Computed values

| Compound | Symmetry | Theory | Lattice thermal conductivity along a at 300 K by the Boltzmann equation in r2SCAN [W/(m K)] | Lattice thermal conductivity along b at 300 K by the Boltzmann equation in r2SCAN [W/(m K)] | Lattice thermal conductivity along c at 300 K by the Boltzmann equation in r2SCAN [W/(m K)] | Free path beyond which half of the heat is carried at 300 K by the Boltzmann equation in r2SCAN [nm] | Mean lattice thermal conductivity with one isotope of each element at 300 K by the Boltzmann equation in r2SCAN [W/(m K)] | Share of the heat-carrying phonons' scattering that is by four-phonon collisions at 300 K by the Boltzmann equation in r2SCAN [%] | expt. |
|---|---|---|---|---|---|---|---|---|---|
| Au3La3Sb4 | I-43d | r²SCAN | 1.51 | 1.51 | 1.51 | 49.6 | 1.51 | 5.2 | - |
| HgAg2SiTe4 | I-42m | r²SCAN+rVV10 | 0.51 | 0.51 | 0.38 | 15.3 | 0.47 | 37.0 | - |
| NaCl-type strontium oxide | - | r²SCAN | 13.44 | 13.44 | 13.44 | 101.4 | 13.48 | 11.7 | thermal conductivity = 10 W/(m K) (ceramic, 298 K), thermal conductivity = 10 W/(m K) (300 K) |
| RbVO3 | Pbcm | r²SCAN+rVV10 | 0.77 | 1.24 | 2.04 | 2.4 | 1.36 | 31.5 | - |